Simulation summary

According to r2SCAN on r2SCAN+rVV10 geometries, an isolated slab with 8 metal-atom layers built from bulk P21/c ZrO$_2$ in the (-111) orientation (with 4 × (O replaced by 2 F) on each face per 44 Å² cell) (remark: not checked against measurements) has a surface formation energy (mean of both faces, relative to the crystal and free HF and H2O at 0 K) of -1.3 J m-2, a formation energy relative to bulk monoclinic P21/c and gas-phase HF and H$_2$O at 0 K of -221.2 meV per cation, a reaction energy ΔE$_r$ of the pristine film with HF, releasing H$_2$O, per O replaced by 2 F (negative if favourable) of -1.673 eV and an absolute electrostatic potential energy difference between the vacuum regions on either side of the slab of 0.00 eV.
At the DD-RSH-CAM level, an interstitial N atom (N$_\text{i}$) in hafnium oxide (HfO$_2$) (Pca2$_1$) (remark: a lower state may be missing; this method missed its lab check) shows an E(+/0) - E$_{VBM}$ of 2.85 eV, an E$_{CBM}$ - E(+/0) of 4.26 eV, an E(0/−) - E$_{VBM}$ of 3.47 eV, an E$_{CBM}$ - E(0/−) of 3.63 eV, an E(−/3−) - E$_{VBM}$ of 4.25 eV and an E$_{CBM}$ - E(−/3−) of 2.85 eV.
At the RPBE ΔSCF on r2SCAN+rVV10 geometries level, an F atom (bonded to 3 Co of the surface; one of 3 alike) of reacted ClF3 (split into Cl (on Co) and 3 × F (on Co)) on bare Co(0001) (coverage 1.19 per nm²) (remark: its lab check passed, but had no case like this; other products may be lower) shows a F 1s core-level binding energy (CLBE, Fermi-level reference, aligned to one measured peak) of 683.73 eV.
At the rev-vdW-DF2//r2SCAN+rVV10 level, the reaction O(g) → O(surface) on O-covered Cu(111) at a coverage of 1.5 O atoms/nm², starting from the clean surface (0.66 nm² cell) (remark: r2SCAN+rVV10 missed its lab check) shows an average ΔE of reaction over the coverage range from zero to the present coverage of -4.73 eV.
According to transition-state theory on r2SCAN+rVV10, the reaction Ru(CO)3(tmm·H)* + H2 → RuH(CO)3(tmm·H)* + H* (with that H on an atom that held the fragment, and then RuC7H8O3 leaves to the gas) on amorphous Ta$_2$O$_5$ slab with a surface OH density of 4.7 nm⁻² bearing the O-Ru(CO)$_3$(tmm·H)* species from addition of Ru(tmm)(CO)$_3$ to O-H* (1.27 nm² cell, gas at 10 Pa) (remark: not checked against measurements; one patch of a glass that a learned potential made; the slab has a lower form) has a decadic logarithm of the rate constant for release of the gaseous product from the surface in s⁻¹ at 250 °C of 9.7 and a base-10 logarithm of the reactive sticking coefficient, 250 °C of -10.0.
In experiments on IrSi (Pnma), the work function is 5.08 eV (photoemission in UHV). At the r2SCAN+rVV10//rev-vdW-DF2 level, a (102) slab of iridium monosilicide (IrSi) (Pnma) (outer planes as cut: Ir/Ir/Si/Ir at depths of 0.0/0.5/1.1/1.4 Å, axes: 5.6 × 3.3 × 6.3 Å) (remark: not checked against measurements) shows a WF of 4.7 eV.
At the HSE06 on r2SCAN geometries level, an O atom (bonded to 3 In and 1 Zn; 2.65 Å from the defect) at interstitial H (charge -1; as H on metal; nearest metals Zn at 1.6 Å, In at 1.9 Å, In at 2.4 Å, In at 3.1 Å and In at 3.2 Å) in amorphous indium gallium zinc oxide with an atomic ratio of In:Ga:Zn = 4:2:3 (remark: such values missed their lab check; a learned potential made the glass; usually not the lowest form at this charge; includes a lasting rearrangement of the glass) shows a ¹⁷O quadrupole coupling constant (C_Q) of -2.34 MHz.
At the HSE06 level, Sr2Au6Ga3 (R-3c) (r2SCAN structure) shows a G/A (ballistic) across (0001) of 0.248 ×10¹⁵ S/m², a G/A (ballistic) across (10-10) of 0.281 ×10¹⁵ S/m², a G/A (ballistic) across (11-20) of 0.284 ×10¹⁵ S/m² and a G/A (ballistic) across (10-11) of 0.283 ×10¹⁵ S/m².
At the CCSD(T)//ωB97X-D3(BJ) level, the gas-phase dissociation SnMeF3 → SnF3 + CH3 (remark: not checked against measurements) shows an energy required to break the bond at T = 0 K of 3.13 eV.
According to ωB97M-V/SMD//B3LYP-D4, the aqueous cleavage of the Si-O bond of Si(OSi(OH)3)(OH)2-OSi(OH)3 (a cluster model of SiO2) by acid hydrolysis with H3O⁺ (3 further explicit waters, etchant at 1 mol/L, associative path) (remark: this method missed its lab check; probably too high, as the hydronium must stay beside the bond) has a gas-phase electronic contribution to the activation free energy at 25 °C of -50.3 kJ/mol, a continuum solvation contribution to the Gibbs energy of activation at 25 °C of 67.4 kJ/mol, a ΔZPVE term in ΔG‡ (25 °C) of 4.3 kJ/mol, a thermal enthalpy term ΔH‡_therm of the Gibbs energy of activation at 25 °C of -5.3 kJ/mol and an entropic contribution (−TΔS‡) to the Gibbs free energy of activation at 25 °C of 66.8 kJ/mol.
At the LAK + Landauer transport level, W at a (10-13)[1-210] STGB in hcp Ru (substituting for Ru, 4.5 solute atoms per nm²) (remark: the same calculation in r2SCAN missed its lab check on pure metals' clean boundaries; may not be converged) shows a solute-induced increase in specific grain boundary resistance of 0.104 fΩ m², a RA product of 0.423 fΩ m², an average probability of electron reflection of 42.7 % and a Landauer conductance divided by cross-sectional area of 1.010 ×10¹⁵ S/m².
According to r2SCAN, a Ga atom (neighbours O at 1.82, 1.88 and 1.89 Å; H at 1.63 Å; nearest metal Zn at 3.16 Å; 1.63 Å from the defect) at an O vacancy holding one H (charge +1; as H on metal; the missing O was bonded to 2 Ga and 1 Zn; nearest metals Ga at 1.7 Å, Zn at 1.8 Å, Ga at 2.8 Å, Zn at 3.4 Å and Ga at 3.7 Å) in amorphous InGaZnO4 of low density (5.24 g/cm³) (remark: not checked against measurements; a learned potential made the glass; the structure isn't a minimum in HSE06; includes a lasting rearrangement of the glass; without the cell's charged background, about 0.2 eV higher per unit of positive charge; with the core hole its sign may differ) has an initial-state Ga 1s binding energy relative to the average for gallium in the defect-free film of 0.38 eV and a defect-induced initial-state shift in the Ga 1s binding energy of the same atom of 0.52 eV.
At the harmonic transition-state theory on r2SCAN+rVV10//rev-vdW-DF2 level, the reaction Ir(acac)2* → Ir(acac)* + acac* on Ir(111) (acac: acetylacetonate) (remark: the same calculation in rev-vdW-DF2 missed its lab check on barriers; the barrier may be too low, as DFT didn't follow the whole path; DFT didn't follow the whole path; the saddle is mainly another motion than the bond's breaking) shows a lg(k$_{fwd}$/s⁻¹) at 200 °C of 4.4, a lg(k$_{fwd}$/s⁻¹) at 300 °C of 6.3, a lg(k$_{fwd}$/s⁻¹) at 400 °C of 7.7 and a log10 of the backward rate constant in site⁻¹ s⁻¹ at 300 °C and unit coverages of 4.4.
At the optB88-vdW//rev-vdW-DF2 level, the CH₃CNC* → CH₃C* + CN* step on the Ni-terminated (100) facet of δ-Ni₂Si, indexed with b < a < c (remark: not checked against measurements) shows a reaction energy E$_{rxn}$, non-interacting separate adsorbates of -0.41 eV.
According to PBEsol, the asymmetric Σ75 CSL boundary (3 -4 0)/(2 -11 10) (52.2°) with H solute atoms in BCC Mo (lowest arrangement found, 1.34 solute atoms per nm²) (remark: not checked against measurements) has a segregation energy from its most stable site in bulk Mo, mean per solute atom (negative if bound) of -0.96 eV.
According to PBEsol, Lu-doped rocksalt Ga$_{0.75}$Sc$_{0.25}$N with 4.17% of the cation sites substituted (stress-free, one quasi-random Ga34Sc12Lu2N48 cell) (remark: the same calculation in r2SCAN+rVV10 missed its lab check) has an energy relative to the wurtzite-type (B4) structure of 407.0 meV per formula unit.
According to HSE06 on r2SCAN+rVV10 geometries, a (110) superlattice of rutile TiO2 and HfO2 (2 and 2 cation planes in turn, stress-free, space group P-1) (remark: not checked against measurements) has a theoretical electronic band gap of 3.9 eV.
At the rev-vdW-DF2 level, an ordered monolayer of the silanetriol C2H8O3Si (O-H* + R-Si(OH)3 → O-Si(OH)2R* + H2O, R = ethyl) on α-SiO$_2$(0001) (quartz) bearing 9.7 geminal Si-OH groups per nm² (3.25 molecules per nm², 2 per cell) (remark: this kind of calculation missed its lab check; such changes were mostly too negative; the silanes aren't cross-linked) shows a Φ$_{coated}$ − Φ$_{uncoated}$ (step in E$_{vac}$ at zero band bending) of -0.92 eV.
According to r2SCAN+rVV10, zinc blende AlN with Zn on 4.17% of the cation sites and Ta on 2.08% of the cation sites (stress-free, one quasi-random Al45Zn2TaN48 cell) has an ECN of N of 4.0 and an average bond length l$_{av}$ of N of 1.895 Å.
At the B2GP-PLYP-D3(BJ)//ωB97X-D3(BJ) level, gaseous Ga(CH2SiMe3)Cl2 (name: dichloro(trimethylsilylmethyl)gallium) (remark: not checked against measurements) shows an AIE of 9.42 eV, an AEA of 1.19 eV and a vertical electron detachment energy of the anion of 2.34 eV.
At the HSE06 on r2SCAN geometries level, an O atom (bonded to 1 In and 3 Zn; 3.84 Å from the defect) at interstitial H (charge +1; as a hydroxyl; nearest metals In at 2.5 Å, In at 2.7 Å, In at 2.7 Å, Zn at 2.8 Å and Zn at 3.0 Å) in amorphous indium gallium zinc oxide with an atomic ratio of In:Ga:Zn = 5:1:6 (remark: such values missed their lab check; a learned potential made the glass) shows a ¹⁷O quadrupole coupling constant (C_Q) of -3.42 MHz.
At the HSE06 on r2SCAN geometries level, an O atom (bonded to 1 In and 2 Ga at 1.81 to 2.10 Å) in amorphous indium-gallium oxide (3:1 In:Ga) (defect-free, quenched sample 2) (remark: such values missed their lab check; a learned potential made the glass) shows a ¹⁷O quadrupole coupling constant (C_Q) of 4.99 MHz.
At the LAK on r2SCAN geometries level, an O atom (bonded to 2 Ga and 1 Zn at 1.80 to 2.01 Å) in amorphous indium gallium zinc oxide with an atomic ratio of In:Ga:Zn = 1:3:6 (defect-free, quenched sample 3) (remark: such values missed their lab check; a learned potential made the glass; the sign means little, as η is near 1) shows a ¹⁷O quadrupole coupling constant (C_Q) of 5.16 MHz.
According to r2SCAN, zinc- and tantalum-codoped wurtzite AlN, with 25% and 12.5% of cation sites occupied, respectively (stress-free, one quasi-random Al30Zn12Ta6N48 cell, uniform polarization reversal through the layered hexagonal structure) (remark: not checked against measurements) has a ferroelectric switching barrier of 172.6 meV per formula unit, an energy of the switched state relative to the initial state, with the dopant sites unchanged of -5.5 meV per formula unit and a P$_s$ along c (ΔP/2) of 127.2 μC/cm2.